First-principles data

crystal, symmetry, system, experiment, method, remark, result
WMoSi2C4, P3m1, -, -, r²SCAN, -, mean atomic volume 11 Å3/atom
TaW, Fd-3m, -, -, r²SCAN, without LO-TO splitting, highest optical phonon frequency at Γ 197 cm⁻¹
RbNa2CuO2, I4/mmm, with the lattice vectors of CsNa2CuO2, -, HSE06, -, calculated band gap Eg 3.2 eV
NaGaSe2, P-3m1, with the lattice vectors of NaAlSe2, -, PBEsol+SOC, -, calculated smallest valence-to-conduction band gap at the same k-point 1.169 eV
Au3Ag2, C2/m, under biaxial strain of -2.4% in the (001) plane, -, r²SCAN, -, longest Ag–neighbour distance in the first coordination sphere 2.976 angstrom; out-of-plane strain ε⊥ for the (001) orientation 3.831 %
ordered LaAl1.5Ga0.5, Pmm2, -, -, r²SCAN+D3(BJ), -, formation enthalpy -0.6 eV per atom
RuRhP, F-43m, -, -, RPA@r²SCAN, -, formation enthalpy -0.5 eV per atom
YBi3O2S4, Cm, -, -, r²SCAN, doubtful, electron band mass 0.26 m0
In8PAs6Sb, R3m, -, -, r²SCAN, without LO-TO splitting, highest optical phonon frequency at Γ 313 cm⁻¹
Rb3OI, Pm-3m, -, -, r²SCAN, -, lowest zone-center optical phonon frequency (negative if imaginary) 42.23 cm⁻¹
tetragonal YNbO4, -, under biaxial strain of +2.4% in the (001) plane, unstrained YNbO4 (C2/c): volume 12.36 Å³/atom (diffraction), r²SCAN-L, -, mean atomic volume 13 Å3/atom
NaIrSe2, R-3m, -, -, r²SCAN, -, hole effective mass mh* harmonically averaged over directions 0.984 m0
ScInZr2N4, Cmmm, -, -, MACE-MPA-0 (machine-learned potential), -, mean atomic volume 12 Å3/atom
Ba2Ra4As3I3, P-1, -, -, HSE06, -, calculated band gap Eg 1.9 eV
ZnSbSe, Pmn21, -, -, r²SCAN, -, theoretical density 6.257 g/cm³; nearest-neighbor distance averaged over all atoms 2.556 angstrom; length of lattice vector a 3.674 angstrom; lattice parameter b 5.561 angstrom; c lattice constant 6.913 angstrom; mean distance between the zinc site and the 6 closest atoms 2.740 angstrom
hcp Fe, P63/mmc, [0001]–[1-100] shear strain: +1.5%, -, vdW-DF2, without LO-TO splitting, highest optical phonon frequency at Γ 299 cm⁻¹
FrNa2AsS4, I-42m, -, -, PBEsol, without LO-TO splitting, highest optical phonon frequency at Γ 397 cm⁻¹
CrTiAs2, P-3m1, -, -, r²SCAN+rVV10, -, net magnetization 0.0 Bohr magnetons per atom
HgZn3STe3, P3m1, under biaxial strain of +0.8% in the (10-10) plane, -, PBEsol, -, "energy relative to the unstrained structure 0.860 meV atom⁻¹; average in-plane normal stress (+ tensile, − compressive) 0.660 GPa"
Ti3Sn, Pm-3m, -, -, PBEsol, without LO-TO splitting, highest optical phonon frequency at Γ 247 cm⁻¹
Cs2AgCl7, I4/mmm, "under uniaxial strain of +2.4% in the [001] direction, other dimensions fixed", -, DD-RSH-CAM, -, calculated smallest valence-to-conduction band gap at the same k-point 2.609 eV
MgCN2, P63/mmc, -, -, LDA, -, mean atomic volume 10 Å3/atom
Mg5ZnS2Te4, P3m1, under biaxial strain of +1.2% in the (0001) plane, -, optB86b-vdW+U, -, calculated smallest valence-to-conduction band gap at the same k-point 1.711 eV
Cu2CdSiS4, I-42m, -, -, MACE-MPA-0+D3(BJ) (machine-learned potential), -, elastic constant C44 36.62 GPa; νH 0.355; longitudinal wave velocity of the polycrystalline aggregate 5.103 km s⁻¹; shear sound speed (polycrystalline) 2.417 km s⁻¹; Debye temperature (elastic) 304.3 K